compound & symmetry & case & method & remark & result & observed \\
\hline
Fe1 La2 O6 Si1 & P-1 & - & GGA-PBE & not the ground state & density 6.525 g/cm³; mean distance to the nearest neighbour 1.956 Å; lattice constant a 5.391 Å; lattice constant b 5.410 Å; lattice constant c 5.480 Å; mean distance from the Fe site to its 6 nearest neighbours 2.119 Å & - \\
Bi1 Fe2 O6 Ti1 & R3 & - & GGA-PBEsol & - & volume 11.3 Å³/atom & - \\
Cl1 H1 Li6 S2 & C2 & - & GGA-PBEsol & doubtful & mean distance to the nearest neighbour 2.110 Å & - \\
GaAlP2 & R3m & R3m order with 12% unlike pairs & MACE-MPA-0 (machine-learned potential) & - & energy of formation -0.53 eV/atom & - \\
Li5 O5 Sb1 & C2/m & -3% uniaxial strain along [001] & GGA-PBEsol & doubtful & hole mass (harmonic mean over directions) 1.257 m_e & - \\
As3 B1 Ga3 Sb1 & Cm & - & r²SCAN & - & density 5.396 g/cm³; mean distance to the nearest neighbour 2.310 Å; lattice constant a 13.15 Å; lattice constant b 3.934 Å; lattice constant c 6.838 Å; β of the conventional cell 99.70 ° & - \\
cubic perovskite strontium hafnium oxide & - & at 4 GPa & GW (G₀W₀@PBE) & - & theoretical band gap 5.55 eV & SrHfO3 (cubic perovskite, Pm-3m) at ambient pressure: band gap = 6.1 eV \\
N2 W1 Zr1 & P-6m2 & - & GGA-PBE & - & energy of formation -0.83 eV/atom & - \\
Ga4Te2SeS & - & sheet, -1% uniaxial strain along a shortest lattice vector & HSE06@PBE & - & theoretical smallest direct gap 2.213 eV & - \\
TiPtS2Se2 & P2/m & - & PBE+D3(BJ) & doubtful: the gap is so narrow that the bands may be crossed or inverted & theoretical smallest direct gap 0.250 eV & - \\
CsAgF3 & I4/mcm & -3.6% biaxial strain in the (100) plane & GGA-PBE & - & density of states within about 0.2 eV of the Fermi level 0.202 states/eV per atom; energy relative to the unstrained cell 13.13 meV/atom; mean in-plane stress, positive in tension -3.188 GPa & - \\
zirconium(IV) silicate & P4/mmm & - & GGA-PBE & - & volume 9.9 Å³/atom & ZrSiO4 (I41/amd): volume = 10.90 Å³/atom (diffraction) \\
3R-La2Ni7 & - & -2% biaxial strain in the (0001) plane & GGA-PBEsol & - & density of states within about 0.4 eV of the Fermi level 0.894 states/eV per atom; energy relative to the unstrained cell 9.223 meV/atom; mean in-plane stress, positive in tension -5.249 GPa & - \\
Co1 Ge2 Ni3 Si2 & Pm & +4.5% biaxial strain in the (001) plane & GGA-PBE & - & density of states within about 0.2 eV of the Fermi level 0.353 states/eV per atom & - \\
SiGeO4 & Pmn21 & - & GGA-PBEsol & - & volume 8.6 Å³/atom & - \\
Ge1 O3 Zr1 & Pm-3m & - & GGA-PBEsol & - & volume 13.6 Å³/atom & - \\